Within HSE06+D3(BJ), alpha-Bi2SeO5 is found to have a V/N of 15.5 A^3/atom. As measured, Bi2SeO5 (Aem2) has a volume of 15.91 Å³/atom (293 K, diffraction).

Within r²SCAN, La2Rh2SiGeN2 (space group Imma) (pressurized to 2.5 GPa) is found to have a D(E) averaged from about 0.4 eV below to about 0.4 eV above E_F of 0.336 states/eV per atom.

Within GGA-PBEsol, post-perovskite MgGeO3 (pressurized to 4 GPa) is found to have a calculated minimum direct band gap of 2.986 eV. As measured, MgGeO3 (Pbca) at ambient pressure has an optical gap of 5.68 eV (polycrystal, 295 K, diffuse reflectance).

HfNbCoGe2 (space group C2/m) (+2% equibiaxial strain in (001)) was studied in GGA-PBEsol, where its D(E) averaged from about 0.2 eV below to about 0.2 eV above E_F equals 0.606 states/eV per atom, its E_strained − E_unstrained equals 10.92 meV atom⁻¹ and its mean in-plane normal stress in the tension-positive convention equals 5.598 GPa.

Within WC, ErP (space group Fm-3m) ((110) plane strained biaxially by +3.6%, remaining dimensions unchanged) (remark: not the ground state; doubtful: the run may have ended in a false, metastable or unconverged electronic or spin state) is found to have a D(E) averaged from about 0.2 eV below to about 0.2 eV above E_F of 8.555 states/eV per atom, a Fermi-surface average of v_F of 0.350 10⁵ m/s, a degree of spin polarisation around E_F of -95.89 % and a maximum atom-resolved spin moment of 2.655 μB. Measurements on unstrained ErP (Fm-3m) find an ordered moment of 5.7 μB (powder, for Er, neutron diffraction).

Tl2MnSiS4 (space group I-42m) was studied in r2SCAN+rVV10, where its magnetization M equals 0.00 μ_B/atom.

C7H7ClO4 (space group P-1) (at 0.5 GPa) was studied in mBJ, where its calculated minimum direct band gap equals 3.467 eV.

Within r²SCAN, α-AgAlO2 is found to have a Voigt–Reuss–Hill shear modulus of 63.52 GPa, a VRH-averaged elastic modulus E of 170.0 GPa, an elastic modulus C11 of 320.7 GPa, an elastic modulus C12 of 91.30 GPa and an elastic modulus C13 of 67.00 GPa.